Computed values

Task: estimate the MACE-MPA-0+D3(BJ) (machine-learned potential) result for orthorhombic SbTaO4 (Cmmm, No. 65).
Answer: average volume per atom 13.8 Å3/atom
In the lab, SbTaO4 (Pnna) shows a volume of 13.37 Å³/atom (diffraction).

Q: What does GFN1-xTB (tight binding) give for monoclinic Sn6GeSi3 (Cm, No. 8)?
A: The average volume per atom is 28.5 Å3/atom.

Q: What does PET-MAD-S 1.6 (machine-learned potential) give for hexagonal Nb2TaCN2 (P-6m2, No. 187) (ε_biax = +1.5% in the (0001) plane)?
A: The average volume per atom is 11.4 Å3/atom.

Q: What does PET-OMat-S (machine-learned potential) give for trigonal AlGa2P3 (P3m1, No. 156) (-2.4% uniaxial deformation along [1-100])?
A: The average volume per atom is 20.6 Å3/atom.

Q: What does r²SCAN+D3(BJ) give for hexagonal SnMo3S8 (P-6m2, No. 187) (ε_biax = -0.5% in the (0001) plane)?
A: The average volume per atom is 18.8 Å3/atom.

Q: What does SevenNet-l3i5 (machine-learned potential) give for LaLuGa2O6 (I-42m)?
A: The average volume per atom is 11.5 Å3/atom.

Q: What does PET-MAD-S 1.6 (machine-learned potential) give for rhombohedral Ge2BiSb3Te8 (R3m, No. 160) (ε_biax = +1% in the (0001) plane)?
A: The average volume per atom is 30.5 Å3/atom.

Q: What does PET-OMAD-S (machine-learned potential) give for hexagonal Nb5VN6 (P-6m2, No. 187) (ε_biax = -1% in the (11-20) plane)?
A: The average volume per atom is 10.0 Å3/atom.

Task: estimate the LAK result for dhcp Al (P63/mmc) (started as P63/mmc).
Answer: average volume per atom 15.9 Å3/atom
When Al (Fm-3m) is measured, the volume is 16.41 Å³/atom (diffraction).

Task: estimate the PET-MAD-S 1.6 (machine-learned potential) result for hexagonal InGaO3 (P63/mmc, No. 194).
Answer: average volume per atom 11.5 Å3/atom
Experimentally, InGaO3 (P63/mmc) has a volume of 11.42 Å³/atom (diffraction).

Task: estimate the PBEsol result for orthorhombic TiHfGe2Si2 (F222, No. 22) (-3% uniaxial deformation along [100]).
Answer: average volume per atom 15.3 Å3/atom

Q: What does WC give for high quartz (SiO2)?
A: The average volume per atom is 13.9 Å3/atom.
Experimentally, SiO2 (P6222) has a volume of 13.23 Å³/atom (diffraction).